Simulation summary

compound & symmetry & system & method & remark & V/N [A^3/atom] & measured \\
\hline
CaPtSn & P4/nmm & - & PBEsol & - & 23.8 & - \\
Hf$_2$PdAl$_3$ & No. 166 & - & rev-vdW-DF2 & - & 17.0 & - \\
Hf2MoNi & P4/mmm & - & LDA & - & 16.1 & - \\
ScGaAl$_2$N$_4$ & No. 160 & - & SOGGA & - & 11.6 & - \\
LiI & P-3m1 & +1% uniaxial strain along [1-100] & r2SCAN+D3(BJ) & - & 32.0 & unstrained LiI (Fm-3m): volume = 27.00 Å³/atom (diffraction) \\
Pb$_3$Sn$_3$S$_2$Se$_4$ & No. 164 & - & r2SCAN & - & 27.4 & - \\
ZrTiPbO$_2$ & No. 63 & - & r2SCAN+rVV10 & - & 15.6 & - \\
Ni$_5$Si & No. 12 & - & HSE06 & doubtful & 10.9 & - \\
Cu$_2$SiS$_3$ & No. 36 & - & HSE06 & - & 17.9 & - \\
TaWMo$_2$P$_4$ & No. 38 & - & LDA & - & 14.3 & - \\
Ti$_2$VMoN$_2$ & No. 44 & - & PBEsol & - & 11.7 & - \\
LaIrSn$_3$ & No. 107 & - & vdW-DF-cx & - & 25.2 & - \\
ZrTaNb$_2$ & No. 225 & - & PBEsol & - & 18.5 & - \\
zinc-blende GaSb & - & - & LDA & - & 27.8 & - \\
TiS2 & P42/mnm & at 2 GPa & HISS & - & 18.9 & TiS2 (C2/m) at ambient pressure: volume = 39.12 Å³/atom (diffraction) \\
In$_3$P$_2$Sb & No. 119 & - & PBEsol & - & 28.2 & - \\
TaAl & No. 71 & - & SevenNet-l3i5 (machine-learned potential) & - & 17.5 & - \\
ZrTaGa & No. 74 & - & HSE06 & - & 18.8 & - \\
delafossite RhPdO$_2$ & - & - & r2SCAN+rVV10 & - & 11.9 & - \\
Zr$_2$InC & No. 160 & - & AM05 & - & 17.9 & - \\
Mg$_3$N$_2$ & No. 167 & - & PBEsol & - & 12.0 & - \\
AlInNb$_2$O$_8$ & No. 3 & - & r2SCAN & - & 11.1 & - \\
Pd$_3$Au & No. 139 & at 2 gigapascals & r2SCAN & - & 15.4 & - \\
InGa$_2$P$_2$Sb & No. 44 & - & HSE06 & - & 24.7 & - \\
MgGa$_2$TeSe$_3$ & No. 1 & - & MS1 & - & 27.8 & - \\
ScAuO$_2$ & No. 166 & - & SCAN & - & 13.8 & - \\
NbMoV$_2$C$_2$ & No. 99 & - & SevenNet-0 (machine-learned potential) & - & 11.8 & - \\
Ti$_6$LiAs$_2$ & No. 189 & - & HSE06 & - & 15.5 & - \\
ordered Mg$_{0.25}$Cd$_{0.75}$O & No. 215 & - & PBEsol & - & 15.1 & - \\
Hf3TaN & Pm-3m & - & LDA & - & 16.7 & - \\
SrNiO3 & P63mc & - & r2SCAN & - & 12.0 & - \\
NaAgCdSiTe$_4$ & No. 82 & - & r2SCAN & - & 33.3 & - \\